Simulation summary

BN2Sc [P3m1, trigonal] by PET-OMAD-S (machine-learned potential) (remark: doubtful: it includes the strain energy of another functional's geometry) => E_form -0.68 eV atom⁻¹
Ti [P6/mmm] by EAM (force field) => cell volume per atom 18.1 Å3/atom [measured: Ti (P63/mmc): volume 17.66 Å³/atom (diffraction)]
FeNi2Rh [Pmm2, orthorhombic], on the lattice of FeCoNi2 by DFT (PBE) => D(E) averaged from about 0.2 eV below to about 0.2 eV above E_F 0.895 states/eV per atom, spin polarization around the Fermi energy -7.14 %, largest single-site spin moment (m_max) 2.844 μ_B
Ga4InN6Sc [Cm, monoclinic] by revPBE (remark: doubtful: it includes the strain energy of another functional's geometry) => E_form -0.52 eV atom⁻¹
Mo2Se3Te [P3m1] by r²SCAN+rVV10 (remark: doubtful: it includes the strain energy of another functional's geometry) => E_form -0.61 eV atom⁻¹
InCuGa2O4 [P-6m2] by DFT (r2SCAN) => elastic constant C44 40.44 GPa, Poisson's ratio (Voigt–Reuss–Hill average) 0.304, longitudinal sound speed in the polycrystalline material 6.223 km/s, S-wave velocity of the polycrystalline material 3.303 km/s, Debye temperature Θ_D from the average sound velocity 483.2 K
TiMoTe4 [P21/m], +3% biaxial strain in the (001) plane, other dimensions held by SCAN => D(E) averaged from about 0.4 eV below to about 0.4 eV above E_F 0.402 states/eV per atom
O6Pb2TiZr [P4mm, tetragonal], -3% uniaxial strain along [110], other dimensions held by PET-MAD-S 1.6 (machine-learned potential) => energy difference ΔE with respect to the unstrained lattice 9.707 meV per atom, tension-positive uniaxial stress -7.870 GPa
GePd2Si [P4/mmm, tetragonal] by WC => D(E) averaged from about 0.2 eV below to about 0.2 eV above E_F 0.480 states/eV per atom, avg. Fermi velocity v_F 6.640 10⁵ m/s
CdO2Zn [R3m, rhombohedral], +3% biaxial strain in the (10-10) plane by DFT-LDA => energy difference ΔE with respect to the unstrained lattice 11.22 meV per atom, average of the two in-plane principal stresses (tension taken as positive) 4.544 GPa
Cl6Cs4Zn [Im-3m, cubic], at 1.5 GPa by PET-MAD-S 1.6 (machine-learned potential) => cell volume per atom 38.0 Å3/atom
CrGa6LaSc [F-43m, cubic] by DFT (r2SCAN) => total magnetic moment per atom 0.25 μB/atom
WMoS4 [P-6m2], +2% uniaxial strain along [11-20] by PBE0 => theoretical direct band gap 2.760 eV [measured: unstrained WMoS4 (alloy, P63/mmc): smallest direct gap 1.92 eV (80 K, reflectance)]
KLiTe [P4/nmm, tetragonal], +3% biaxial strain in the (001) plane, other dimensions held by rev-vdW-DF2 => CBM effective mass 0.21 m0
O4SZn2 [P2/c, monoclinic] by r²SCAN+rVV10 => hole effective mass (harmonic mean over directions) 0.694 m0
PdSi [Fm-3m, cubic] by DFT (PBE) => E_form -0.09 eV atom⁻¹ [measured: PdSi (Pnma): formation enthalpy -54 kJ/mol, or -0.28 eV/atom]
HfSe4Ti [P-6m2, hexagonal] by DFT-LDA (remark: doubtful: it includes the strain energy of another functional's geometry) => E_form -1.11 eV atom⁻¹
Mg4TeSe3 [P-43m] by DFT (PBE) => E_form -1.15 eV atom⁻¹
CaNbO6Sc2 [R32, rhombohedral] by MACE-MPA-0 (machine-learned potential) => cell volume per atom 12.6 Å3/atom
FeNi6Pt [Pmm2, orthorhombic], -0.5% biaxial strain in the (001) plane by EAM (force field) => energy difference ΔE with respect to the unstrained lattice 0.470 meV per atom, average of the two in-plane principal stresses (tension taken as positive) -1.381 GPa
Sc4In3N7 [C2/m], -1% uniaxial strain along [010] by SevenNet-l3i5 (machine-learned potential) => energy difference ΔE with respect to the unstrained lattice 0.991 meV per atom, tension-positive uniaxial stress -2.635 GPa
Fe4Si3Sn [R3, rhombohedral] by SevenNet-0 (machine-learned potential) => elastic constant C44 45.49 GPa
ClINi, isolated sheet, -1.2% biaxial strain in its plane by DFT (PBE) (remark: doubtful) => ionization potential (IP) 4.54 eV
B2Ga2N3P [P-6m2, hexagonal] by DFT (PBE) (remark: doubtful: it includes the strain energy of another functional's geometry) => E_form 1.38 eV atom⁻¹
GaN2Sc [P-3m1, trigonal] by DFT (PBEsol) => E_form -1.11 eV atom⁻¹
GaAl3O6 [R3], +3% uniaxial strain along [0001] by HSE06@PBE => theoretical band-gap energy 6.41 eV [measured: GaAl3O6 (alloy, R-3c): band gap 7.88 eV (film, XPS energy-loss onset)]
Fe2Si [P6_3/mmc, hexagonal] by DFT-LDA (remark: doubtful: the average over energy may be far from the value at the Fermi level itself, and can even change the other way) => D(E) averaged from about 0.2 eV below to about 0.2 eV above E_F 1.337 states/eV per atom, spin polarization around the Fermi energy -31.54 %
CuAu-I ordered InGaAs2 [P-4m2] by DFT (PBE) => theoretical band-gap energy 0.00 eV [measured: Ga0.5In0.5As (alloy, F-43m): band gap 0.75 eV]
ilmenite MgO3Sn, -1% biaxial strain in the (0001) plane by DFT (PBEsol) => CBM effective mass 0.29 m0
Hg2Pb6S3Se5 [Pm, monoclinic] by DFT (r2SCAN) => theoretical direct band gap 1.185 eV
CoF4Li [P2_1/c, monoclinic], -1% uniaxial strain along [010] by DFT (PBE) => cell volume per atom 11.1 Å3/atom [measured: unstrained CoF4Li (P21/c): volume 10.65 Å³/atom (diffraction)]
NbMo [Cmmm] by AM05 (remark: doubtful: it includes the strain energy of another functional's geometry) => energy per atom referenced to the P2/m structure -13.29 meV per atom